Calculated properties

Crystal & Symmetry & System & observed & Method & Remark & Result \\
\hline
ordered In0.5Al0.5Sb & R3m & at 4 gigapascals & - & PW91 & - & theoretical bandgap 0.63 eV \\
GaAl2N3 & P63mc & - & - & PBEsol+D3 & doubtful: it includes the strain energy of another functional's geometry & ΔHf -1.18 eV/atom \\
La2Mn3AuSi4 & P-4m2 & +0.5% (001) biaxial strain & - & LDA & - & spin polarisation of the electronic states near the Fermi level -18.98 %; maximum spin magnetic moment on a single atom 2.507 Bohr magnetons; total energy per atom referenced to zero strain 0.345 meV atom⁻¹; avg. in-plane stress (+ = tension) 0.650 GPa \\
Ni2Cu13Sb12 & C2 & - & - & PBE & - & atomic volume 18.5 Å3/atom \\
Na2Li4V2O7 & C2 & - & - & PBE+U & - & ΔHf -2.21 eV/atom \\
MnPtGa & P63/mmc & -0.8% biaxial strain in the (0001) plane & - & TPSS & - & theoretical bandgap 0.00 eV \\
KSc2CuO4 & C2/m & at 8 gigapascals & - & PET-MAD-S 1.6 (machine-learned potential) & - & atomic volume 12.4 Å3/atom \\
Ag3Cu2NiSn2 & Pmm2 & -1% (010) biaxial strain & - & PET-OMat-S (machine-learned potential) & - & total energy per atom referenced to zero strain 1.235 meV atom⁻¹; avg. in-plane stress (+ = tension) -1.145 GPa \\
Al3As2Sb & P3m1 & -1.5% [1-100] uniaxial strain & - & PBEsol & - & theoretical minimum direct band gap 0.305 eV \\
ordered Ga0.5Al0.25In0.25As0.25Sb0.75 & Cm & - & - & LDA & - & ΔHf -0.15 eV/atom \\
PtPdSi2 & Pmn2_1 & - & - & PBEsol & - & ΔHf -0.69 eV/atom \\
MgGd4Co & F-43m & - & - & PBE+U & - & lattice parameter a 13.78 angstrom \\
ordered MoSe0.25Te1.75 & P3m1 & +1.5% (0001) biaxial strain & - & rev-vdW-DF2 & doubtful & total energy per atom referenced to zero strain 5.083 meV atom⁻¹ \\
B3P2Sb & Imm2 & - & - & PET-MAD-S 1.6 (machine-learned potential) & - & atomic volume 13.5 Å3/atom \\
VWS2Se2 & - & two-dimensional (2D) nanosheet, +4% in-plane uniaxial strain perpendicular to the shortest lattice vector, other dimensions fixed & - & PET-MAD-S 1.6 (machine-learned potential) & - & total energy per atom referenced to zero strain 15.35 meV atom⁻¹; σ2D (uniaxial, tensile positive) 3.901 N/m \\
platinum & - & - & C44 76.5 GPa (fcc) & PBE & - & single-crystal elastic constant C44 64.45 GPa \\
ScInGa2O6 & Cm & (001) biaxial strain, ε∥ = +2%, ε⊥ = 0 & - & PBE & doubtful & harmonic mean of the directional hole effective masses 1.008 mₑ \\
magnesium monoxide & - & (001) biaxial strain, ε∥ = +2.4%, ε⊥ = 0 & - & LDA & - & harmonic mean of the directional hole effective masses 0.828 mₑ; total energy per atom referenced to zero strain 12.25 meV atom⁻¹; avg. in-plane stress (+ = tension) 8.305 GPa \\
InAl2N3 & Cc & - & - & PBEsol & - & harmonic mean of the directional hole effective masses 0.708 mₑ \\
Te3O4 & Pmmm & at 6 gigapascals & - & HSE03 & - & theoretical minimum direct band gap 1.079 eV \\
Ta2W3 & Fmmm & -1.2% (010) biaxial strain & - & SevenNet-0 (machine-learned potential) & - & atomic volume 16.8 Å3/atom \\
ZrCS & C2/m & - & - & r²SCAN & - & DOS within ~0.2 eV of EF 0.223 states/eV per atom \\
C15 HfZn2 & Fd-3m & - & volume 16.34 Å³/atom (diffraction) & r²SCAN & - & atomic volume 16.1 Å3/atom \\
orthorhombic perovskite barium metatitanate & - & - & BaTiO3 (tetragonal, P4mm): smallest direct gap 3.13 eV (single crystal, 298 K, from k^2 extrapolation, optical absorption edge) & GW (G₀W₀@PBE) & - & theoretical minimum direct band gap 4.491 eV \\